Calculated properties

[HSEsol] V2O3 (C2/m, No. 12), (100) surface, 19.9 Å thin film: calculated band gap = 0.00 eV [expt.: bulk V2O3 (C2/c): band gap 0.6 eV (at an unstated temperature)]
[SOGGA] Pt2AuTe3 (P-3m1, No. 164), (0001) surface, 10.2 Å thin film: density of states within about 0.2 eV of the Fermi level = 0.322 states/eV per atom
[HSE06+D3(BJ)] orthorhombic SiAs2 (Pbam, No. 55), In_Si (site 1 of 2), sublattice concentration 1/16: calculated widest gap near the Fermi level = 0.894 eV, calculated gap between filled and empty levels = 0.000 eV
[HSE12s] HfNb2MoC4 (C2/m, No. 12), (010) surface, 4.7 Å thin film (remark: doubtful: it includes the strain energy of another functional's geometry): surface energy = 3.41 J/m²